Li2SeO4·H2O (P21): theory against experiment

Density: calculated: r2SCAN+rVV10 2.67 g/cm³; PBE 2.44 g/cm³; PBEsol 2.584 g/cm³; r²SCAN 2.6 g/cm³ | expt.: 2.56 g/cm³ (monoclinic); 2.565 g/cm³
Formation energy: calculated: MACE-MPA-0 (machine-learned potential) -1.482 eV/atom; r²SCAN -1.41 eV/atom; r2SCAN+rVV10 -1.439 eV/atom; PBEsol -1.398 eV/atom; PBE -1.328 eV/atom; PBE+D3(BJ) -1.376 eV/atom | expt.: -1420 kJ/mol for Li2SeO4(H2O), or -1.4717 eV/atom (formation enthalpy, single crystal, 298.15 K, solution calorimetry); -1419 kJ/mol for Li2H2SeO5, or -1.471 eV/atom (formation enthalpy, 298.15 K, National Bureau of Standards evaluation of thermochemical measurements)
Volume: calculated: MACE-MPA-0 (machine-learned potential) 12.04 Å³/atom; r2SCAN+D4 10.88 Å³/atom; PBE+D3(BJ) 11.12 Å³/atom; PBEsol 11.24 Å³/atom; r²SCAN 11.17 Å³/atom; PBE+D3 11.11 Å³/atom; r2SCAN+rVV10 10.8 Å³/atom; PBE 11.89 Å³/atom | expt.: 11.30 Å³/atom (293 K, diffraction)